Simulation summary

Calculations on Mg₅Y₃ in I4/mmm with DFT-PBEsol yield a volume of 25.4 Å³/atom.

When OsO4 (C2) at ambient pressure is measured, the volume is 16.43 Å³/atom (diffraction). Calculations on OsO4 in C2/c (at 1.5 GPa) with rev-vdW-DF2 yield a volume of 14.5 Å³/atom.

Calculations on LaZrAgN in Cmcm with DFT-PBEsol yield a volume of 18.9 Å³/atom.

With DFT-PBEsol, we obtain for Ca₂Zn₅Al₂ in P4/mmm (using the Ca₂Ag₅Al₂ cell parameters) (remark: doubtful) a DOS within ~0.2 eV of EF of 0.410 states/eV per atom.

With DFT-r2SCAN, we obtain for CoPd₃Pt₃ in R3m a volume of 14.6 Å³/atom.

Calculations on RaMoF6 in R-3m (-1% biaxial strain in the (11-20) plane) with DFT-PBEsol yield a volume of 15.3 Å³/atom.

With PET-MAD-S 1.6 (machine-learned potential), we obtain for Cs2MgSnS4 in I-42m a bulk elastic modulus of 25 GPa.

With DFT-r2SCAN, we obtain for Cr2NiAg in P4/mmm a total magnetic moment per atom of 0.00 μB per atom.